Calculations on trigonal hafnium titanium niobium nitride (Hf₄TiNbN₆) (P3m1) (+3.6% [0001]/[1-100] shear strain) with LDA yield a mean density of states in a window of roughly ±0.4 eV centred on E_F of 0.339 states/eV per atom, a ΔE vs. the undeformed cell of 10.33 meV atom⁻¹ and a shear stress component of 8.614 GPa.
Calculations on tetragonal manganese chromium silicide (Mn₂CrSi) (I4/mmm) with r²SCAN (remark: doubtful: it relaxed to a cell whose proportions differ from the given one's by over 8%) yield a lowest optical phonon frequency at Γ (imaginary shown as negative) of 185.2 cm^-1.
Measurements on KSnAs (P63mc) find a volume of 31.21 Å³/atom (diffraction). With PET-MAD-S 1.6 (machine-learned potential), we obtain for hexagonal potassium tin arsenide (KSnAs) (P6₃mc) an average volume per atom of 31.4 Å³/atom.
With HSE06, we obtain for trigonal BaBe₂CdB₂O₆F₂ (P-3) a ΔE_f of -2.82 eV per atom.
With HSEsol+SOC, we obtain for orthorhombic niobium palladium silicide (NbPdSi) (Pnma) (biaxial ε_∥ = +2.4%, (010) plane) a theoretical E_gap of 0.00 eV.
Calculations on monoclinic ScPS₂ (C2/c) with HSE06 (remark: doubtful: it includes the strain energy of another functional's geometry) yield a ΔE_f of -0.91 eV per atom.
With optPBE-vdW, we obtain for monoclinic lanthanum molybdenum carbide (La₂Mo₂C₃) (C2/m) a theoretical E_gap of 0.00 eV.
With LDA, we obtain for orthorhombic magnesium manganese selenide (Mg₂MnSe₃) (Imm2) a net magnetic moment μ of 0.83 μ_B/atom.
Calculations on monoclinic RhSeSO₈ (Cm) (pressure: 2 GPa) with rev-vdW-DF2 yield an a-axis length of 9.239 Å, a lattice parameter b of 6.481 Å, a lattice constant c of 4.696 Å, a ρ of 4.116 g cm⁻³, a nearest-neighbor distance averaged over all atoms of 1.623 Å and a shortest O–neighbor distance in the first coordination shell of 1.425 Å.
With BEEF-vdW, we obtain for tetragonal intermetallic CrPt₂Cd (P4/mmm) a net magnetic moment μ of 0.00 μ_B/atom.
With MACE-MPA-0 (machine-learned potential), we obtain for Ge6SnSSe6 (R3m) an average volume per atom of 23.8 Å³/atom.
Calculations on cubic lead hafnium zirconium oxide (Pb₂HfZrO₆) (Fm-3m) with PBEsol (remark: doubtful) yield a hole effective mass (harmonic mean over directions) of 0.726 m_e.
With LDA, we obtain for Y3Ni2MnAl3 (P-62m) (-2.25% biaxial strain in the (0001) plane) a mean density of states in a window of roughly ±0.2 eV centred on E_F of 0.854 states/eV per atom, a spin polarization ratio near the Fermi energy of -6.75 % and a largest on-site spin moment of 2.301 μB.
Calculations on an isolated sheet of BiSb₃SeTe₅ (uniaxial ΔL/L_0 = +2% along the in-plane direction orthogonal to a shortest lattice vector) with HSE06@PBE (remark: doubtful) yield an E_vac − E_VBM of 5.24 eV.
In the lab, unstrained Al4SiC4 (P63mc) shows a volume of 11.20 Å³/atom (298 K, diffraction). Calculations on Al4SiC4 (P63mc) (+1% uniaxial strain along [0001]) with SevenNet-l3i5 (machine-learned potential) yield an average volume per atom of 11.5 Å³/atom.
When unstrained Si (Si24, orthorhombic, Cmcm) is measured, the band gap is 1.3 eV (direct, approximate value). With GFN1-xTB (tight binding), we obtain for open-framework silicon (Si24) (uniaxial [001] strain of +1.6%, laterally clamped) a theoretical E_gap of 0.50 eV.
Calculations on tetragonal Be₂Mg₃SSe₄ (I-4m2) with PET-MAD-S 1.6 (machine-learned potential) yield a stiffness matrix element C44 of 29.24 GPa, a ν_VRH of 0.299, a polycrystalline longitudinal elastic wave velocity v_l of 5.293 km/s, a transverse sound velocity v_t of the polycrystalline aggregate of 2.833 km/s and a Debye temperature (elastic) of 337.9 K.
Calculations on monoclinic gold bismuth telluride (AuBiTe) (C2/c) (biaxial ε_∥ = +1.6%, (001) plane) with PBEsol0 yield an average volume per atom of 28.7 Å³/atom.
Calculations on rhombohedral LiF₂H (R-3m) (ε_biax = +4.5% in the (11-20) plane, all other strains zero) with rSCAN yield a theoretical min. direct gap of 8.786 eV.
Calculations on trigonal zirconium titanium arsenide (Zr₃TiAs₄) (P3m1) (pressure: 5 GPa) with r²SCAN yield a ΔV/V_0 of -3.652 %.
With PBEsol, we obtain for KCdCrBr6 (P312) a net magnetic moment μ of 0.33 μ_B/atom.
Calculations on cubic indium telluride (In₇Te) (Fm-3m) with PBEsol+D3(BJ) (remark: doubtful: the k-mesh, or the interpolation on it, may be too coarse) yield a mean density of states in a window of roughly ±0.2 eV centred on E_F of 0.386 states/eV per atom.
Calculations on tetragonal potassium zinc arsenide (KZn₄As₃) (P4/mmm) with r²SCAN yield an electron effective mass of 0.22 m_e.
With mBEEF, we obtain for orthorhombic Ni₂SbPO₈ (Imm2) a mean density of states in a window of roughly ±0.4 eV centred on E_F of 0.125 states/eV per atom, a spin polarization ratio near the Fermi energy of 89.69 % and a largest on-site spin moment of 1.068 μB.
With v2-sregTM, we obtain for tetragonal strontium magnesium palladium antimonide (Sr₂MgPd₄Sb₃) (P-4m2) (biaxial ε_∥ = +2.4%, (100) plane) a mean density of states in a window of roughly ±0.2 eV centred on E_F of 0.438 states/eV per atom.
With PBEsol, we obtain for MnFe3Se4 (P-42m) (remark: without LO-TO splitting) a highest Γ-point phonon frequency of 306 cm^-1.
With PBEsol, we obtain for tetragonal LaCuNb₂O₇Cl (P4/mmm) a net magnetic moment μ of 0.04 μ_B/atom.
Calculations on monoclinic Ba₄Ca₂SnGeTe₈ (C2/m) (+4.5% [001]/[010] shear strain) with LDA (remark: doubtful) yield a hole effective mass (harmonic mean over directions) of 0.773 m_e.
Calculations on Pt2PdMn3 (P3m1) (spins alternating (11-20) planes) with HSE06 yield a net magnetic moment μ of 0.00 μ_B/atom.
With PBEsol, we obtain for Hf3NbC2Si2 (P-3m1) (P-3m1 order with 17% unlike pairs) a mean density of states in a window of roughly ±0.4 eV centred on E_F of 0.391 states/eV per atom and a relative energy vs. P3m1 ordering of 0.209 meV atom⁻¹.
With r²SCAN, we obtain for orthorhombic intermetallic TaRhGa (Pnma) (keeping the ScRhGa lattice) a mean density of states in a window of roughly ±0.4 eV centred on E_F of 0.628 states/eV per atom.
Calculations on monoclinic Ga₄Se₃S (Cm) with SCAN yield a theoretical min. direct gap of 1.518 eV.